According to GGA-PBEsol, CuAlO2 in Cmcm (remark: doubtful: two programs disagree under PBEsol) has a directionally averaged hole effective mass (harmonic mean) of 4.763 m0. When CuAlO2 (delafossite 3R, R-3m) is measured, the hole mass is 0.9 m_e (single crystal, in the basal plane, 300 K, ARPES). At the GGA-PBEsol level, Ba2PbNb2O8 in R-3m shows a directionally averaged hole effective mass (harmonic mean) of 0.955 m0. At the r2SCAN meta-GGA level, Li5CuO4 in C2/m (remark: doubtful) shows a directionally averaged hole effective mass (harmonic mean) of 3.564 m0. According to GGA-PBEsol, Li4Tl2ICl5 in I-42m (remark: doubtful) has a directionally averaged hole effective mass (harmonic mean) of 1.645 m0. At the r2SCAN meta-GGA level, Mg2Cd2ZnS5 in Imm2 shows a directionally averaged hole effective mass (harmonic mean) of 0.598 m0. According to GGA-PBEsol, Ca2AlBiO6 in P21/c (remark: doubtful) has a directionally averaged hole effective mass (harmonic mean) of 3.228 m0. According to r2SCAN meta-GGA, LuS2 in C2/m has a directionally averaged hole effective mass (harmonic mean) of 0.831 m0, a Hill-averaged shear modulus G_H of 37.83 GPa, an aggregate Young's modulus Y (VRH) of 98.13 GPa, a Poisson's ratio from the Hill-averaged bulk and shear moduli of 0.297, an aggregate compressional wave velocity V_P of 4.624 km s⁻¹ and a speed of sound (shear waves, polycrystal) of 2.485 km s⁻¹. According to r2SCAN+SOC, BaBiS2F in P4/nmm has a directionally averaged hole effective mass (harmonic mean) of 0.325 m0. At the r2SCAN+rVV10 level, Ag2Cu3F8 in C2/m (remark: doubtful) shows a directionally averaged hole effective mass (harmonic mean) of 2.123 m0. At the r2SCAN meta-GGA level, Lu2Si2O7 in P21/c (remark: doubtful) shows a directionally averaged hole effective mass (harmonic mean) of 1.889 m0. According to HSE06 hybrid DFT, Ag2Al2STe3 in C2 has a directionally averaged hole effective mass (harmonic mean) of 0.344 m0. At the mBJ level, RbK2Ag3C6 in C2/m shows a directionally averaged hole effective mass (harmonic mean) of 1.681 m0. At the r2SCAN meta-GGA level, Cs2PtF4Cl2 in I4/mmm shows a directionally averaged hole effective mass (harmonic mean) of 2.467 m0. According to HSE06 hybrid DFT, Mg2Cd4S4TeSe in Cm has a directionally averaged hole effective mass (harmonic mean) of 0.461 m0 and an excess enthalpy over a mechanical mixture of Imm2 MgCd2S2Te and Imm2 MgCd2S2Se of 2.714 meV/atom. According to r2SCAN+SOC, CsZnAs in P-6m2 has a directionally averaged hole effective mass (harmonic mean) of 0.178 m0. According to r2SCAN meta-GGA, M-type LuTaO4 in C2/c has a directionally averaged hole effective mass (harmonic mean) of 1.822 m0. At the rVV10 level, Zr3S5Te in P31m shows a directionally averaged hole effective mass (harmonic mean) of 0.576 m0, a Hill-averaged shear modulus G_H of 20.78 GPa, an aggregate Young's modulus Y (VRH) of 51.42 GPa, an elastic constant C11 of 112.8 GPa and an elastic constant C12 of 23.40 GPa. At the r2SCAN meta-GGA level, YGaI4 in C2/m shows a directionally averaged hole effective mass (harmonic mean) of 0.514 m0. At the r2SCAN meta-GGA level, CoIr3Sb4P4 in P1 (remark: doubtful) shows a directionally averaged hole effective mass (harmonic mean) of 0.427 m0. According to GGA-PBEsol, MgCdZn4O6 in C2/m has a directionally averaged hole effective mass (harmonic mean) of 0.992 m0, a Hill-averaged shear modulus G_H of 65.61 GPa, an aggregate Young's modulus Y (VRH) of 173.6 GPa, a Poisson's ratio from the Hill-averaged bulk and shear moduli of 0.323 and an aggregate compressional wave velocity V_P of 6.136 km s⁻¹. At the r2SCAN+D3(BJ) level, a nanosheet of Sb3AsSe6 in P21/m (2 layers) shows a directionally averaged hole effective mass (harmonic mean) of 1.055 m0. At the HSE06 hybrid DFT level, Ca3MgHg4As4 in P1 shows a directionally averaged hole effective mass (harmonic mean) of 0.287 m0. According to DFT-LDA, MgZn2Hg2Se2Te3 in P1 has a directionally averaged hole effective mass (harmonic mean) of 0.143 m0. According to GGA-PBEsol, a nanosheet of Sb2SeS2 has a directionally averaged hole effective mass (harmonic mean) of 0.626 m0 and a mixing energy relative to isostructural Sb2S3 and Sb2Se3 sheets of 3.918 meV/atom.